First-principles data

NaAgBiO3 (Pnn2) by r²SCAN → magnetic moment 0.00 μB per atom
potassium iron selenide KFeSe2 (P21/c) by r²SCAN → magnetic moment 0.00 μB per atom
Li2BeTiS4 (I-4) by r²SCAN → formation energy -1.40 eV per atom
manganese nickel gallium germanide Mn2Ni2GaGe (P-6m2) by r²SCAN → density 7.87 g/cm³, energy above competing phases 3 meV/atom, cohesive energy 4.09 eV/atom, states at Fermi level 0.35 per eV per atom
LaPd2In intermetallic (P63/mmc) by r²SCAN → bulk modulus 88 GPa
nickel palladium oxide Ni2PdO4 (Cmmm) by r2SCAN+U → volume 10.7 Å³ per atom
Ti4Mo2Al3 intermetallic (P-31m) by PBE → magnetic moment 0.00 μB per atom
rhenium manganese hydride ReMn3H2 (P-3m1), no spin by PBE → volume 8.5 Å³ per atom
rubidium manganese fluoride RbMnF4 (P4/mmm) by r2SCAN+U → magnetic moment 0.00 μB per atom
NdPd2Ag5 intermetallic (I4/mmm) by r²SCAN → density 10.25 g/cm³, energy above competing phases 4 meV/atom, states at Fermi level 0.20 per eV per atom
ZnTmAsS (R-3m) by r²SCAN (remark: 4f moments left out) → magnetic moment 0.00 μB per atom
vanadium fluoride V2F7 (C2/c) by r2SCAN+U → calculated least direct gap 1.44 eV
C3H3S2I (P-1) by r2SCAN+D4 → calculated band gap 1.37 eV
strontium nickel fluoride SrNiF5 (C2/m) by r2SCAN+U → calculated band gap 1.99 eV
Cs3La3Sb4 (I-43d) by HISS → calculated band gap by HISS 1.26 eV, calculated excess of the least direct gap over the band gap by HISS 0.20 eV
W3TeI4 (P-1) by r2SCAN+D4 → magnetic moment 0.00 μB per atom
cesium sodium platinum antimonide CsNaPtSb2 (Cmcm) by HSE06 → calculated band gap 0.99 eV
PdSb2 (Pa-3) by r²SCAN → magnetic moment 0.00 μB per atom
barium thorium arsenide BaThAs2 (Fd-3m) by r2SCAN+rVV10 → calculated least direct gap 0.47 eV
lithium bismuth beryllium oxide LiBiBeO3 (P-1) by r²SCAN → formation energy -2.03 eV per atom
sodium manganese titanium iodide NaMnTiI7 (Cmc21) by PBE → formation energy -0.70 eV per atom
Co2VAl (Fm-3m) by r²SCAN → volume 11.7 Å³ per atom
potassium beryllium fluoride KBe2F5 (P321) by PBE → calculated least direct gap 7.09 eV
CsTlBaTe3 (Cmcm) by HSE06 → calculated band gap 0.98 eV
Fe(OH)3·H2O (Cc) by r2SCAN+U+rVV10 → magnetic moment 0.00 μB per atom
La2Hf3N6 (I4/mmm) by r²SCAN → shear modulus 57.4 GPa, Young's modulus 155 GPa
PbTl2GeS4 (Cc) by r2SCAN+rVV10 → volume 26.7 Å³ per atom; vs expt.: PbTl2GeS4 (P21/c): volume = 26.58 Å³/atom (diffraction)
germanium diphosphide (P-421m) by GW (G0W0@r2SCAN) → calculated band gap 1.78 eV
ordered W0.5Mo0.5O2 (Cmmm) by r2SCAN+U → calculated band gap 0.43 eV
iron niobium bromide FeNbBr8 (Cmcm) by r2SCAN+rVV10 → volume 31.3 Å³ per atom
LiBSe2 (I-42d) by DD-r2SCANH with spin-orbit coupling → excess of the least direct gap over the band gap by DD-r2SCANH 0.00 eV
ZrTiNbCu intermetallic (P4/nmm) by r2SCAN+rVV10 → density 7.08 g/cm³, energy above competing phases 32 meV/atom, cohesive energy 5.51 eV/atom, states at Fermi level 0.88 per eV per atom